First-principles data

LaSO in Cmce, #64, -2.25% biaxial strain in the (001) plane; r²SCAN; V/N: 18.9 Å3/atom; vs experimental value: unstrained LaSO (Cmce): volume 19.43 Å³/atom (diffraction)
perovskite BaZrS3 in Pnma; GGA-PBEsol; V/N: 23.5 Å3/atom
CdGeP2 in P-4m2, at 2 GPa; MACE-MPA-0 (machine-learned potential); V/N: 22.7 Å3/atom; vs experimental value: CdGeP2 (I-42d) at ambient pressure: volume 22.15 Å³/atom (diffraction)
HfTi2W3N6 in P3m1, #156, +1% biaxial strain in the (0001) plane; GGA-PBEsol; V/N: 10.2 Å3/atom
WZ indium(III) arsenide, +2% biaxial strain in the (0001) plane; GFN1-xTB (tight binding); V/N: 28.8 Å3/atom; vs experimental value: unstrained InAs (F-43m): volume 27.79 Å³/atom (diffraction)
Ag5CuSn2 in Pmm2, #25, +3% uniaxial strain along [100]; r²SCAN; V/N: 18.2 Å3/atom
ordered Hf0.5Ti1.5CN in Pmm2, #25, +3% uniaxial strain along [010]; PET-OMAD-S (machine-learned potential); V/N: 10.4 Å3/atom
TaWS4 in P-6m2, #187, +1% biaxial strain in the (0001) plane; rev-vdW-DF2; V/N: 19.1 Å3/atom
RuNiGe2 in P4/mmm; GGA-PBEsol; V/N: 13.0 Å3/atom
ordered In0.5Al0.5P in F-43m, #216; PBE+D3(BJ); V/N: 23.1 Å3/atom
C15 ZrNi2; MACE-MPA-0 (machine-learned potential); V/N: 14.0 Å3/atom; vs experimental value: volume 13.78 Å³/atom (diffraction)
CoCu in R-3m, #166; GGA-PBEsol; V/N: 10.9 Å3/atom
Zn3SeTe2 in Imm2, #44; Stillinger-Weber (force field); V/N: 26.4 Å3/atom
ordered TiSi0.5Ge1.5 in C2, #5, -0.5% uniaxial strain along [001]; r²SCAN; V/N: 15.3 Å3/atom
TiSeTe in P-6m2, #187, +3% biaxial strain in the (0001) plane; rev-vdW-DF2; V/N: 25.3 Å3/atom
ordered Zr0.5Ti0.5Cu in Cm, #8; GGA-PBEsol; V/N: 15.3 Å3/atom